{"compound": "Ba4ZrSnO8", "space_group": "Cmmm", "method": "DFT-PBEsol", "directionally averaged lattice thermal conductivity κ_L at 300 K [W/(m K)]": 3.415, "isotropic average of the lattice thermal conductivity tensor at 300 K in the absence of isotopic disorder [W/(m K)]": 3.426}
{"compound": "scheelite-type strontium molybdate", "space_group": "I4_1/a, no. 88", "method": "PET-OMat-S (machine-learned potential)", "directionally averaged lattice thermal conductivity κ_L at 300 K [W/(m K)]": 2.632, "κ_L (⊥ c, 300 K) [W/(m K)]": 2.818, "lattice contribution to the c-axis thermal conductivity at 300 K [W/(m K)]": 2.259, "isotropic average of the lattice thermal conductivity tensor at 300 K in the absence of isotopic disorder [W/(m K)]": 2.680, "lab value": "thermal conductivity 0.041 W/(cm K) (scheelite, single crystal, along c), thermal conductivity 4.04 W/(m K) (in the basal plane, 295 K, quoted from Flournoy and Brixner 1965), thermal conductivity 4.2 W/(m K) (tetragonal, single crystal, along c, 300 K)"}
{"compound": "ordered Mg0.5Zn0.5Te", "space_group": "P-4m2, no. 115", "system": "-2.4% uniaxial strain along [001]", "method": "DFT-r2SCAN", "directionally averaged lattice thermal conductivity κ_L at 300 K [W/(m K)]": 11.75, "κ_L (⊥ c, 300 K) [W/(m K)]": 12.16, "lattice contribution to the c-axis thermal conductivity at 300 K [W/(m K)]": 10.92, "isotropic average of the lattice thermal conductivity tensor at 300 K in the absence of isotopic disorder [W/(m K)]": 12.22}
{"compound": "wurtzite AlAs", "space_group": "P63mc", "method": "DFT-r2SCAN", "directionally averaged lattice thermal conductivity κ_L at 300 K [W/(m K)]": 89.76, "κ_L (⊥ c, 300 K) [W/(m K)]": 89.75, "lattice contribution to the c-axis thermal conductivity at 300 K [W/(m K)]": 89.80, "isotropic average of the lattice thermal conductivity tensor at 300 K in the absence of isotopic disorder [W/(m K)]": 89.76, "lab value": "AlAs (F-43m): thermal conductivity 91 W/(m K) (300 K, handbook value), thermal conductivity 84 W/(m K) (bulk, approximate value); AlAs (zincblende, F-43m): thermal conductivity 91 W/(m K) (298 K)"}